Calculated properties

When the ordered Ge0.25Si0.75(100) surface in C2/m, monoclinic (hydrogen-terminated film, 6.3 Å thick) is calculated with GGA-PBE (remark: doubtful: it includes the strain energy of another functional's geometry), the excess energy per unit surface area vs. the bulk and free H2 molecules is 0.201 J/m².

We ran GGA-PBEsol on the (11-20) surface of ScAlN2 in R-3m (9.1 Å film) and found that its CBM depth below vacuum is 2.95 eV.

When Nb is calculated with GGA-PBE, the mean atomic volume is 18.3 Å³ per atom. When Nb (Im-3m) is measured, the volume is 18.56 Å³/atom (diffraction).

When a sheet of In2SeS in P-3m1 (1 layer) is calculated with HSE06@PBE (remark: doubtful), the CBM depth below vacuum is 4.34 eV.

When the calcium rhenium hydride CaReH9 in P63/mmc, hexagonal is calculated with GGA-PBE, the lattice parameter a is 4.893 Å, the cell length c is 8.873 Å, the crystallographic density Dx is 4.250 g cm⁻³, the average nearest-neighbor distance is 1.768 Å and the mean bond length at the Ca site for 18-fold coordination is 2.603 Å.

We ran SevenNet-0 (machine-learned potential) on a neutral aluminum monovacancy (VAl) (site 6 of 6) in GaAl6PAs6 in P1, triclinic (pure-element reservoirs, 28-atom supercell) and found that its E_f is 2.68 eV.

When Si5C7 in P1, triclinic is calculated with GGA-PBE, the computed band-gap energy is 0.83 eV.

When the platinum nickel silicide PtNi2Si3 in P-4m2, tetragonal is calculated with DFT-LDA, the mean atomic volume is 13.3 Å³ per atom.

We ran PET-OMat-S (machine-learned potential) on Li4SiCPN3 in Amm2 (remark: doubtful: the cell and its end members may not have kept one structure) and found that its mixing enthalpy with respect to Amm2 Li4C2PN3 and Amm2 Li4Si2PN3 is 16.32 meV per atom.

We ran DFT-LDA on an ultrathin sheet of ordered W0.5Mo0.5S2 in Cm, monoclinic (2L) and found that its cleavage energy Ecl is 0.33 J/m².

When a neutral silicon interstitial (Si_i) in cobalt nickel silicide Co2NiSi6 in I4/mmm, tetragonal (pure-element reservoirs, 45-atom supercell) is calculated with GGA-PBE, the E_f is 2.65 eV.

When the MnP-type PtSi(001) surface (t_film = 11.9 Å) is calculated with GGA-PBEsol, the average nearest-neighbor distance is 2.410 Å, the distance between the top and bottom atomic planes of the slab is 10.88 Å and the minimum interatomic distance is 2.371 Å.

We ran rev-vdW-DF2 on an ultrathin sheet of r-BN in R3m, rhombohedral (1L nanosheet) and found that its average nearest-neighbor distance is 1.450 Å, its vertical height h between the lowest and highest atoms is 0.000 Å and its lattice parameter a is 2.512 Å.

When SiC2O6 in C222 is calculated with r²SCAN (remark: doubtful: it includes the strain energy of another functional's geometry), the mixing enthalpy with respect to P6222 SiO2 and P6222 CO2 is -3.961 meV per atom.

We ran GGA-PBEsol on cubic SrSnO3 and found that its bulk modulus K is 159 GPa.

When ScInGa4Al6N12 in P1, triclinic is calculated with DFT-LDA (remark: doubtful), the directionally averaged hole effective mass (harmonic mean) is 0.689 m_e.